First-principles data

trigonal HfMoN [P3m1] by PET-OMat-S (machine-learned potential) => modulus of rigidity (Hill average) 101.5 GPa, Young's modulus E in the Hill approximation 263.3 GPa, stiffness matrix element C11 380.4 GPa, stiffness matrix element C12 108.2 GPa, stiffness matrix element C13 149.5 GPa, stiffness matrix element C33 377.4 GPa
tetragonal RuNiSi2 [P4/mmm] by DFT-LDA (remark: doubtful: it includes the strain energy of another functional's geometry) => enthalpy of formation -0.51 eV/atom
rhombohedral HgZnSe2 [R3m] by PET-OMAD-S (machine-learned potential) => stiffness matrix element C44 18.00 GPa, Voigt-Reuss-Hill Poisson ratio ν_VRH 0.340, longitudinal sound velocity v_l (polycrystalline) 3.423 km/s, S-wave velocity of the polycrystalline material 1.686 km/s, Debye temperature derived from elastic moduli 191.6 K
tetragonal NiAgIr2 [P4/mmm] by DFT (PBEsol) => average DOS within approximately ±0.2 eV of the Fermi level 1.403 states/eV per atom, modulus of rigidity (Hill average) 95.72 GPa, Young's modulus E in the Hill approximation 255.8 GPa, stiffness matrix element C11 380.9 GPa, stiffness matrix element C12 225.5 GPa, stiffness matrix element C13 211.8 GPa
B4 MgO by rSCAN => calculated energy band gap 4.24 eV; vs experiment: MgO (Fm-3m): band gap = 7.8 eV
Hf4Ni4SnGe3 [P-43m] by DFT (PBEsol) => K_0 153 GPa
tetragonal Pt5AlP [P4/mmm] by PET-OMAD-S (machine-learned potential) => stiffness matrix element C44 70.33 GPa, Voigt-Reuss-Hill Poisson ratio ν_VRH 0.348, longitudinal sound velocity v_l (polycrystalline) 4.487 km/s, S-wave velocity of the polycrystalline material 2.167 km/s, Debye temperature derived from elastic moduli 295.7 K
zincblende GaAs, under uniaxial strain of -1.5% in the [001] direction by DFT (PBEsol) => hole effective mass (harmonic mean over directions) 0.056 m₀, elastic strain energy 1.239 meV per atom, uniaxial stress (+ tensile, − compressive) -1.126 GPa; vs experiment: unstrained GaAs (zinc blende, F-43m): hole mass = 0.5 m_e
rhombohedral RbICl2 [R-3m] by DFT (PBEsol) => wavenumber of the lowest-lying optical phonon at the Brillouin zone centre (negative if imaginary) 28.12 1/cm, ε_∞ (isotropic average) 3.483, n_∞ (orientational average) 1.866, signed birefringence (n_ε − n_ω) 0.496
rhombohedral Al4C3, at a pressure of 10 GPa by DFT (PBEsol) => Debye temperature derived from elastic moduli 933.6 K
trigonal AuAg2Sn [P3m1] by DFT (r2SCAN) => mean atomic volume 19.5 Å^3/atom
tetragonal SrSnP [P4/nmm] by r2SCAN+D3(BJ) => average DOS within approximately ±0.2 eV of the Fermi level 0.262 states/eV per atom
tetragonal TiRu2Al [P4/mmm] by DFT (PBEsol) => bulk resistivity × MFP, basal plane 10.84 10⁻¹⁶ Ω m², c-axis resistivity scaling figure of merit (ρ_0λ) 7.556 10⁻¹⁶ Ω m²
fluorite-type AuGa2 by WC => average DOS within approximately ±0.2 eV of the Fermi level 0.308 states/eV per atom, average band velocity magnitude at E_F 11.35 10⁵ m/s
orthorhombic Ru3SiO8 [Immm] by DFT (PBEsol) => mean atomic volume 9.7 Å^3/atom
Re [Fm-3m] by DFT-LDA => mean atomic volume 14.5 Å^3/atom; vs experiment: Re (P63/mmc): volume = 14.71 Å³/atom (diffraction)